DFT results

ScMg2Se3F [P-6m2], +3% biaxial strain parallel to (0001); PBE; calculated band gap 1.45 eV
MoTeSe [R3m], +3% biaxial strain in the (0001) plane; PBE+rVV10L; calculated band gap 0.39 eV
titania-II; AM05; calculated band gap 2.68 eV; vs observed: TiO2 (Pbcn): band gap 3.18 eV (powder, nanostructure, valence-loss EELS and UV-VIS diffuse reflectance)
ordered Sn0.4Ge0.2Si0.4 [R3m], +2% biaxial strain parallel to (0001); LDA; calculated band gap 0.00 eV
RuNiAl2 [P4/mmm]; TPSS; calculated band gap 0.00 eV
LuSnAlC2 [P-4m2]; PBE; calculated band gap 0.00 eV
Li2Se [Fm-3m]; PBE; calculated band gap 2.92 eV
HfPtS4 [P2/m]; HSE06@PBE; calculated band gap 1.42 eV
AgAl [R-3m], initially R-3m; LAK; calculated band gap 0.00 eV
ordered Al1.5Ga1.5As2Bi [Cm]; RPBE+D3; calculated band gap 0.00 eV
Bi2Se2Te, atomically thin sheet; PBE; calculated band gap 1.08 eV
Ni2PdSn [F-43m]; revPBE; calculated band gap 0.00 eV
NbWGeSi3 [Cm], pressure: 2 GPa; PBEsol; calculated band gap 0.00 eV
33R-silicon carbide [R3m]; HSE06; calculated band gap 2.89 eV; vs observed: band gap 3.0 eV (33R, 4.2 K)
Cd6S3Se2Te [Cm], +1.6% [010] uniaxial strain, lateral dimensions fixed; PBEsol; calculated band gap 0.39 eV
GeSc4Te7 [P-3m1]; LDA; calculated band gap 0.35 eV
ordered Sn0.5Ge0.5Se2 [I-4], +0.75% biaxial strain parallel to (001); HSE06@PBE; calculated band gap 2.20 eV
ordered InP0.5As0.5 [P-4m2]; HSE06@PBE; calculated band gap 0.96 eV
PbSi5C6 [P3m1], -1.2% biaxial strain parallel to (0001); GFN1-xTB (tight binding); calculated band gap 1.44 eV
SbB3N4 [Pmm2], keeping the AlB3N4 lattice; vdW-DF; calculated band gap 0.00 eV
zinc blende gallium(III) nitride, +1.5% axial strain in the [111] direction; LDA; calculated band gap 1.45 eV; vs observed: unstrained GaN (zincblende, F-43m): band gap 3.27 eV (direct)
Ta2TiW2C5 [C2/m]; r2SCAN; calculated band gap 0.00 eV
h-BN [P63/mmc], +2.4% uniaxial strain along [11-20], other dimensions held; GFN1-xTB (tight binding); calculated band gap 3.26 eV; vs observed: unstrained BN (hexagonal, P63/mmc): band gap 5.8 eV (298 K)
high-temperature clinoenstatite (magnesium metasilicate) [C2/c], pressure: 2.5 GPa; HSE06@PBE; calculated band gap 6.69 eV; vs observed: MgSiO3 (enstatite, Pbca) at ambient pressure: band gap 8.8 eV (300 K, normal-incidence specular reflectance)